monoclinic Sr3In4Ge2 in C2/m
functional: r2SCAN
elastic constant (C46): 2.2 GPa

Ca2Pt4Ga3Sn in P-4m2
functional: r2SCAN
volume: 19.4 Å³ per atom

tetragonal La2MgAlN in P4/mmm
functional: r2SCAN
remark: metallic, and in good metals electrons carry most of the heat
bulk over shear modulus: 1.53
longitudinal sound speed: 5.21 km/s
transverse sound speed: 3.08 km/s
mean sound speed: 3.41 km/s
Debye temperature: 355 K
minimum lattice thermal conductivity: 0.78 W/(m K)

cubic SrPd3O4 in Pm-3n
functional: HSE06
calculated band gap: 0.31 eV
lab value: band gap = 0.22 eV (cubic NaPt3O4-type, ceramic, transport measurements)